At the rSCAN level, P substituting for N in CaSnN2 (I-42d) (1 in 16) (remark: doubtful: it includes the strain energy of another functional's geometry) shows a substitution energy E_sub of 0.51 eV.
According to DFT-HSE06, the (110) surface of YAgCuIn (F-43m) (9.5 Å film) has a WF of 3.73 eV.
At the SOGGA11 level, neutral antisite vanadium on the Ru sublattice in GaCoRuV (No. 99) (32-atom cell) shows a density of electronic states g(E) within roughly 0.4 eV on either side of the Fermi level of 0.914 states/eV per atom, a near-EF spin polarization of 0.24 %, a total spin magnetic moment of the cell of 0.251 μ_B and a largest local magnetic moment (spin contribution) of 0.460 μ_B.
At the DFT-r2SCAN level, Rh2LaSi2N (100) (No. 139) (6.0 Å film) shows a surface energy of 1.93 J/m².
According to DFT-PBEsol, SnSrBa3S5 (No. 8) has an average volume per atom of 29.5 Å3/atom.
According to PBEsol+DMFT, Ni6Pt4CoFe (No. 71) has a maximum long-time d-shell magnetic moment in the paramagnetic phase of 2.703 μ_B and a largest instantaneous d-shell magnetic moment of 2.888 μ_B.
According to DFT (LDA), InZr5 (010) (No. 65) (13.6 Å film) has a calculated energy band gap of 0.00 eV.
According to optPBE-vdW, a Sb_{Hf}^0 center (4-fold site) in Hf5Sb3 (No. 69) (32-atom cell, Hf-rich) (remark: doubtful: it includes the strain energy of another functional's geometry) has an E_form of 4.45 eV.
According to DFT-PBEsol, a (010) slab of AlAg2F5 (about 14 Å thick (on the ordered crystal's own axes), with Br for the outermost F) has a calculated energy band gap of 0.62 eV.
At the DFT-HSE06 level, an Au_{Al}^0 center in AlAuV4C2 (No. 187) (32-atom cell, from the pure elements) (remark: doubtful: it includes the strain energy of another functional's geometry) shows an E_form of 0.44 eV.
At the optB88-vdW level, InCuAg2Se4 (No. 121) (remark: doubtful: it includes the strain energy of another functional's geometry) shows a ΔEf of -0.17 eV/atom.
As measured, Zn2Au4Ce (I4/mmm) has a = 6.996, c = 5.312 Å (single crystal, single-crystal X-ray diffraction). At the DFT-PBEsol level, Zn2Au4Ce (No. 139) shows a length of lattice vector a of 6.926 Å, a unit-cell parameter c of 5.296 Å, a theoretical density of 13.84 g/cm3, an avg. NN distance rNN of 2.754 Å and a smallest interatomic separation of 2.648 Å.
At the DFT-PBEsol level, IrFe2 (001) (No. 63) (10.1 Å film) (remark: not the ground state; doubtful) shows a WF of 5.13 eV.
According to MS0, a Pb_{Bi} center (5-fold site) in BiAt (No. 12) (1 in 12) (remark: doubtful) has a total spin magnetic moment of the cell of 0.472 μ_B and a largest local magnetic moment (spin contribution) of 0.086 μ_B.
At the DD-RSH-CAM level, Hg substituting for Ag in KAgF4 (I4/mcm) (1 in 4) (remark: doubtful) shows a calculated largest gap near EF of 6.207 eV.
At the HSE12 level, Al5Ag2Ni (11-20) (No. 160) (5.7 Å film) (remark: doubtful: it includes the strain energy of another functional's geometry) shows a surface energy of 0.98 J/m².
According to rev-vdW-DF2, a neutral S-on-Se antisite (site 4 of 8) in TiSn4S2Se8 (P3m1) (45-atom cell, from the pure elements) (remark: doubtful: it includes the strain energy of another functional's geometry) has an E_form of -0.33 eV.
At the DFT-HSE06 level, Ba2CaIn2Sb4 (C2/m) (remark: doubtful) shows a density of electronic states g(E) within roughly 0.4 eV on either side of the Fermi level of 0.202 states/eV per atom.
According to vdW-DF-cx, Bi2SSe2 (No. 8) has a calculated energy band gap of 0.42 eV.
According to DFT-PBEsol, TiNb5Mo4Co2 (I4mm) has an average volume per atom of 15.4 Å3/atom.
According to DFT-r2SCAN, ZnCa4Sr3 (110) (No. 123) (13.7 Å film) has an avg. NN distance rNN of 3.663 Å, a z_max − z_min of the slab's atomic positions of 11.96 Å and a smallest interatomic separation of 3.081 Å.
At the DFT-r2SCAN level, a C_{i}^0 center in Ta4Zr3C7 (No. 1) (42-atom cell) shows a density of electronic states g(E) within roughly 0.4 eV on either side of the Fermi level of 0.266 states/eV per atom.
At the rVV10 level, At2Br5Cl (No. 8) shows a hole eff. mass (directional harmonic avg.) of 1.339 m0, a G_VRH of 7.28 GPa, a VRH-averaged elastic modulus E of 19.24 GPa, a highest phonon frequency at q = 0 for the cell used in the calculation of 235.4 1/cm, an energy of mixing ΔE_mix (reference states: AtCl3 and AtBr3, both in space group Cmc21) of -0.428 meV/atom and a polycrystalline Poisson's ratio ν (Hill average) of 0.322.
At the r²SCAN+SOC level, AgSr2 (001) (No. 62) (11.1 Å film) shows a surface energy of 0.48 J/m².
According to PET-OMAD-S (machine-learned potential), a neutral Ga vacancy (next to 2 As and 2 N) in Ga2NAs (Cm) (32-atom cell, from the pure elements) has an E_form of 1.10 eV.
According to PET-OMat-S (machine-learned potential), a Zn_{Sc}^0 center in ZnSc2Mg (No. 123) (32-atom cell, from the pure elements) has an E_form of 0.37 eV.
According to HSE06+D3(BJ), an O_{i}^0 center in LaGeI (No. 164) (24-atom cell, from the pure elements) (remark: doubtful: it includes the strain energy of another functional's geometry) has an E_form of -3.86 eV.
According to DFT-r2SCAN, Cd5SeTe4 (010) (No. 44) (11.3 Å film) has a surface energy of 0.29 J/m².
At the DFT-r2SCAN level, AuIrTi (No. 12) shows a length of lattice vector a of 9.569 Å, a b of 2.949 Å and a unit-cell parameter c of 7.259 Å.
According to LC-ωPBE, Pb8SSe7 (No. 47) has a calculated largest gap near EF of 5.454 eV and a calculated energy gap between occupied and unoccupied states of 5.454 eV.
At the DFT (LDA) level, V3Ti2Si4 (010) (No. 14) (12.8 Å film) shows a WF of 4.05 eV.
At the DFT-PBEsol level, an As_{P} center in V2BaP2 (No. 139) (1 in 10) shows a density of electronic states g(E) within roughly 0.4 eV on either side of the Fermi level of 0.654 states/eV per atom.